DFT results

Task: estimate the HSE12 result for Bi2FeY6 (P-62m) (at the lattice parameters of Y6FeSb2).
Answer: theoretical band gap 0.00 eV

Q: What does HSE06+D3 give for GeCl3F3Si (C2/m) (under 3 GPa)?
A: The theoretical smallest direct gap is 6.344 eV and the hole mass (harmonic mean over directions) is 1.552 m_e.

Q: What does PET-OMAD-S (machine-learned potential) give for Ca2GeSe4 (P21/m)?
A: The formation energy is -1.19 eV per atom.

Task: estimate the MS-PBEl result for vacancy-ordered double perovskite Cs2TeCl6 (Fm-3m).
Answer: volume 37.9 Å³ per atom
As measured, it has a volume of 31.69 Å³/atom (diffraction).

Task: estimate the rVV10 result for C8H6F3NO (P-1).
Answer: lowest optical phonon at the zone centre (negative if imaginary) 42.85 cm⁻¹

Task: estimate the PET-OMat-S (machine-learned potential) result for CuCo4 (I4/m).
Answer: elastic constant C44 121.0 GPa, Poisson's ratio (Hill average) 0.309, longitudinal speed of sound in a polycrystal 5.605 km/s, transverse speed of sound in a polycrystal 2.945 km/s and elastic Debye temperature 440.5 K

Q: What does r²SCAN give for AuSi4Sb2 (C2/m) ((001) in-plane biaxial strain of +1%)?
A: The longest distance from Sb to its first shell of neighbours is 3.053 Å and the strain normal to the (001) plane is -0.546 %.

Q: What does HSE06+D3(BJ) give for C6HBr2N3O6 (C2) (under 3 GPa)?
A: The theoretical band gap is 3.32 eV.

Q: What does r²SCAN give for InScCS (P2/m)?
A: The shortest distance from S to its first shell of neighbours is 2.681 Å and the longest distance from S to its first shell of neighbours is 2.792 Å.

Task: estimate the TPSS result for Al6Si5 (R-3c) (+2% axial strain in the [0001] direction).
Answer: theoretical band gap 0.49 eV

Q: What does PBEsol give for Al4GaP2As3 (R3m)?
A: The bulk modulus is 77 GPa.

Task: estimate the r²SCAN result for Cu2YAl (Fm-3m).
Answer: formation energy -0.38 eV per atom

Q: What does HSE06 give for YScAsSb (R3m)?
A: The density of states within about 0.2 eV of the Fermi level is 0.108 states/eV per atom, the shear modulus (Hill average) is 47.38 GPa, the Young's modulus (Hill average) is 117.7 GPa, the elastic constant C11 is 133.8 GPa, the elastic constant C12 is 39.96 GPa and the elastic constant C13 is 52.55 GPa.

Q: What does r²SCAN give for γ-MoC (P-6m2) (+2% uniaxial strain along [1-100])?
A: The theoretical band gap is 0.00 eV.
As measured, unstrained MoC (phase not stated) has a band gap of 0 eV (a metal, no gap).

Task: estimate the sX-LDA result for Ga2Mg2S5 (P-3m1) ((0001) in-plane biaxial strain of +2%, no out-of-plane cell relaxation).
Answer: theoretical smallest direct gap 1.811 eV, energy relative to the unstrained cell 6.664 meV/atom and mean in-plane stress, positive in tension 3.095 GPa

Task: estimate the r²SCAN+D3(BJ) result for CO2 (Pnma).
Answer: hole mass (harmonic mean over directions) 3.675 m_e